Calculated properties

[DFT (LDA)] Au5NiSb (P4/mmm): mean atomic volume = 17.8 Å³/atom
[DFT-PBEsol] argyrodite Li6PSe5Cl: mean atomic volume = 23.5 Å³/atom
[DFT-r2SCAN] monoclinic In2CuAuSe2Te2 (C2, no. 5): average distance from the Au site to its 4 nearest neighbors = 2.680 Å
[DFT (LDA)] monoclinic CCl3F3Si (C2/m, no. 12): reciprocal of the direction-averaged inverse hole effective mass = 2.074 mₑ
[r2SCAN+D3(BJ)] C22H17N (C2): mean atomic volume = 9.3 Å³/atom; vs observed: volume 9.67 Å³/atom (133 K, diffraction)
[MACE-MPA-0 (machine-learned potential)] Ba4CaO5 (I4/m), on the lattice of Sr4CaO5: bulk elastic modulus = 145 GPa
[r2SCAN+rVV10] Cu3Au-type Cu3Pd (remark: doubtful: the k-mesh, or the interpolation on it, may be too coarse): DOS within ~0.2 eV of E_F = 0.366 states/eV per atom, average v_F = 7.249 10⁵ m/s
[AM05] orthorhombic PdPtFe2 (Pmmm, no. 47): magnetic moment per atom = 1.63 μB/atom